α-cristobalite GeO2 [P41212, no. 92] by PBEsol => volume 14.8 Å3/atom; vs measured: GeO2 (P42/mnm): volume 9.26 Å³/atom (diffraction)
Cr3Sn [Pm-3n, no. 223] by PBEsol => average DOS within approximately ±0.4 eV of the Fermi level 0.958 states/eV per atom, highest Γ-point phonon frequency of the simulation cell 299.8 cm-1
TiVMo2Se4Te4 [P3m1], 1 + 1 superlattice by rev-vdW-DF2 => average DOS within approximately ±0.4 eV of the Fermi level 0.482 states/eV per atom, spin polarisation near the Fermi level -10.87 %, max. atomic spin moment ms 0.805 μB
TaVPd [P21/m], 2 + 2 superlattice by r²SCAN => reflectance at 589 nm 59.59 %, index of refraction at 589 nm 3.492, extinction coefficient κ (λ = 589 nm) 3.794, index of refraction at 193 nm 1.292, extinction coefficient κ (λ = 193 nm) 2.465